GGA-PBEsol run on W3P (space group No. 223) finished: ΔH_f = 0.14 eV per atom
rigid-ion Morse (force field) run on SnMg4GeO8 (space group No. 156) (remark: without LO-TO splitting) finished: highest-frequency Γ mode without LO–TO splitting = 880 cm-1
PET-OMAD-S (machine-learned potential) run on tantalum diarsenide (space group No. 12) finished: bulk modulus = 135 GPa
GGA-PBEsol run on PbGeSi (space group No. 12) finished: bulk modulus = 54 GPa
TASK run on SnAu2GeAs2 (space group No. 1) finished: calculated direct band gap = 0.760 eV
PET-OMat-S (machine-learned potential) run on Ba3SrGe2S8 (space group Pm) finished: ΔH_f = -1.46 eV per atom
GGA-PBEsol run on Li2AlIrO4 (space group P2/m) finished: minimum optical phonon frequency ω_min at the Γ point (imaginary modes negative) = 139.3 cm-1
GGA-PBEsol run on Nb2LiNaO4 (space group No. 187), superlattice with 2/2 periodicity finished: ΔH_f = -2.44 eV per atom
optB88-vdW run on CaRh3SnGe (space group P-6m2) (remark: doubtful) finished: electronic DOS in a window of about ±0.4 eV centered on the Fermi energy = 0.508 states/eV per atom
LDA run on Ti2Si (space group No. 189) finished: calculated energy band gap = 0.00 eV
DD-RSH-CAM+SOC run on Tl4InBr3I2 (space group C2/m) finished: calculated direct band gap = 2.639 eV
GGA-PBEsol run on wurtzite aluminum phosphide, +2% (0001) biaxial strain, out-of-plane dimension fixed finished: energy difference ΔE with respect to the unstrained lattice = 10.41 meV per atom, average in-plane normal stress (+ tensile, − compressive) = 3.925 GPa
GGA-PBEsol run on AgMgY4 (space group No. 123) finished: bulk modulus = 48 GPa
PBEsol+SOC run on BaNaSb (space group No. 216) finished: calculated energy band gap = 1.06 eV
HSE06 run on anatase-type TaNO, biaxially strained by -3% in the (001) plane finished: calculated energy band gap = 2.97 eV; vs experiment: unstrained TaNO (P21/c): band gap 2.4 eV
PET-MAD-S 1.6 (machine-learned potential) run on AgInZrSe3 (space group P21/m) finished: bulk modulus = 32 GPa
SevenNet-0 (machine-learned potential) run on AuBaSi2Ge (space group No. 107) finished: isotropic shear modulus μ (Hill approximation) = 12.83 GPa, isotropic Young's modulus in the Voigt–Reuss–Hill (VRH) scheme = 35.94 GPa, single-crystal elastic constant C11 = 86.29 GPa, single-crystal elastic constant C12 = 61.67 GPa, single-crystal elastic constant C13 = 52.23 GPa, single-crystal elastic constant C33 = 60.82 GPa
GGA-PBEsol run on ScGa3O6 (space group P-6m2) finished: single-crystal elastic constant C13 = 93.43 GPa, single-crystal elastic constant C33 = 299.3 GPa, single-crystal elastic constant C44 = 75.46 GPa, polycrystalline Poisson's ratio ν (Hill average) = 0.369, aggregate compressional wave velocity V_P = 6.920 km/s, transverse acoustic velocity v_T in polycrystalline form = 3.148 km/s
PET-OMAD-S (machine-learned potential) run on Hf4C3O (space group No. 65) finished: minimum optical phonon frequency ω_min at the Γ point (imaginary modes negative) = 125.3 cm-1
HSE06 run on Cu4Al2Ca (space group No. 139), at the lattice parameters of CaMg2Cu4 finished: calculated energy band gap = 0.00 eV
PET-OMat-S+D3(BJ) (machine-learned potential) run on Al2S2IBr (space group No. 8), shear strain of +3.6% between the [010] and [100] directions finished: minimum optical phonon frequency ω_min at the Γ point (imaginary modes negative) = 37.88 cm-1
HSEsol run on In2Ga2PAs3 (space group R3m) finished: calculated direct band gap = 0.480 eV
r2SCAN+D3(BJ)-ATM run on CdBa2TeO6 (space group No. 148), biaxially strained by +2.4% in the (0001) plane finished: total (electronic + ionic) dielectric constant = 17.5
GGA-PBEsol run on InAgAu2 (space group No. 119) finished: V/N = 17.8 Å³ per atom
r²SCAN run on periclase (magnesium oxide), +2.25% [111] uniaxial strain, lateral dimensions fixed finished: mean distance to the closest neighbouring atom = 2.113 Å, d_min(Mg–first shell) = 2.113 Å, d_max from Mg to its first coordination shell = 2.113 Å
HISS+SOC run on SnGaO2 (space group No. 166) finished: electronic DOS in a window of about ±0.2 eV centered on the Fermi energy = 0.091 states/eV per atom
GGA-PBEsol run on AuCsS (space group No. 63) finished: total (electronic + ionic) dielectric constant = 9.3
r²SCAN run on Ta2TiVN4 (space group P4mm) finished: V/N = 10.0 Å³ per atom
HSE06 run on TiZr2WN4 (space group No. 25) finished: electronic DOS in a window of about ±0.2 eV centered on the Fermi energy = 0.288 states/eV per atom
r²SCAN run on Sc2S2Se (space group No. 71) finished: electron effective mass = 0.49 m0
r²SCAN run on molybdenum diphosphide (space group No. 12), biaxially strained by -1.5% in the (001) plane (remark: without LO-TO splitting) finished: highest-frequency Γ mode without LO–TO splitting = 488 cm-1
HSE06 run on C40 vanadium disilicide (space group No. 180) finished: V/N = 12.4 Å³ per atom; vs experiment: volume 12.82 Å³/atom (diffraction)